1T'-Te2W (space group P2_1/m, monoclinic), sheet, 1-layer by optPBE-vdW -> work function 4.67 eV; vs experiment: Te2W (Pmn21): work function = 4.9 eV ((001) face, laser ARPES)
Mo3S10Ta2 (space group Cm, monoclinic), sheet, 2-layer-thick film by rVV10 -> work function 6.03 eV
TiCuAl (space group P-6m2), (11-20) surface, 10.5 Å film by hybrid DFT (HSE06) -> work function 4.43 eV
AlMg2Pt3(010) surface (space group Cmmm, orthorhombic), 18.5 Å slab by hybrid DFT (HSE06) -> work function 4.49 eV
ZrRu2Si2 (space group I4/mmm), (100) surface, 6.1 Å film by r2SCAN+SOC -> work function 4.63 eV
Al4Cu3(11-20) surface (space group R3m, rhombohedral), 6.8 Å slab by DFT (LDA) -> work function 4.37 eV
NiTe (space group R3m), sheet, 3 layers by rVV10 -> work function 4.73 eV
Au3BaSi(11-20) surface (space group R3m, rhombohedral), 16.9 Å slab by HSE03 (remark: doubtful: the cells may differ in a second way, such as a distortion that only some of them made, so their differences needn't come from the stated change) -> work function 4.17 eV
CoCrV4(110) surface (space group P4/mmm, tetragonal), 4.1 Å slab by DFT (r2SCAN) -> work function 4.52 eV
As3CoMn3Ru2(010) surface (space group Amm2, orthorhombic), 5.5 Å slab by DFT (r2SCAN) -> work function 4.31 eV
PbSn2Te3(100) surface (space group Immm, orthorhombic), 11.2 Å slab by WC (remark: doubtful) -> work function 4.19 eV
Ga5La4Y(110) surface (space group P4/mmm, tetragonal), 7.8 Å slab by r2SCAN+SOC -> work function 3.33 eV
Al2CuLaNi(100) surface (space group P4/nmm, tetragonal), 10.6 Å slab by rMS-RPBEl -> work function 3.57 eV
MoO8VW2(010) surface (space group Cmmm, orthorhombic), 10.2 Å slab by DFT (PBEsol) (remark: doubtful) -> work function 5.03 eV
AsNbSe5, sheet by hybrid DFT (HSE06) (remark: doubtful: the k-mesh, or the interpolation on it, may be too coarse) -> work function 4.88 eV
AgAlCu(100) surface (space group I4mm, tetragonal), 4.7 Å slab by DFT (r2SCAN) (remark: doubtful) -> work function 4.22 eV
SZr2(11-20) surface (space group P-3m1, trigonal), 3.5 Å slab by hybrid DFT (HSE06) -> work function 3.65 eV
AuCuNi2Sn4(10-10) surface (space group P-3m1, trigonal), 7.0 Å slab by DFT (r2SCAN) -> work function 4.26 eV
SrNiGe2 (space group R-3m), (11-20) surface, 8.0 Å film by BEEF-vdW -> work function 3.66 eV
Hf2N3Y(11-20) surface (space group P-3m1, trigonal), 6.5 Å slab by hybrid DFT (HSE06) -> work function 3.01 eV
As2GaNi7(100) surface (space group I4/mmm, tetragonal), 3.6 Å slab by r2SCAN+rVV10 (remark: doubtful: the cells may differ in a second way, such as a distortion that only some of them made, so their differences needn't come from the stated change) -> work function 4.70 eV
O6ScSr2Zr(010) surface (space group P2_1/c, monoclinic), 8.7 Å slab by hybrid DFT (HSE06) -> work function 6.95 eV
BaRh2GeP (space group I4mm), (100) surface, 4.0 Å film by HSE12s+SOC -> work function 4.13 eV
AuGeTe4, (100) film, ≈10-Å-thick layer with the outermost Te substituted by S, indices in the ordered crystal's lattice basis by DFT (r2SCAN) -> work function 5.93 eV
VPtGa (space group I4mm), (110) surface, 9.8 Å film by HSEsol -> work function 4.49 eV
AlCNbZr(11-20) surface (space group P-3m1, trigonal), 8.0 Å slab by hybrid DFT (HSE06) -> work function 3.11 eV
Ag2Pd(100) surface (space group Pnma, orthorhombic), 11.5 Å slab by DFT (PBEsol) -> work function 4.58 eV
CoFe2Pt3(010) surface (space group Cmmm, orthorhombic), 5.7 Å slab by DFT (PBEsol) -> work function 5.11 eV
InLa6Sn2(10-10) surface (space group P-62m, hexagonal), 22.6 Å slab by DFT (PBEsol) -> work function 2.91 eV
Nb5Mo (space group P4/mmm), (110) surface, 6.9 Å film by HISS -> work function 4.76 eV
AuLa2Rh2(100) surface (space group P4/mbm, tetragonal), 7.4 Å slab by hybrid DFT (HSE06) -> work function 2.49 eV
PtRh2V3(110) surface (space group P4/mmm, tetragonal), 7.6 Å slab by HSEsol -> work function 4.78 eV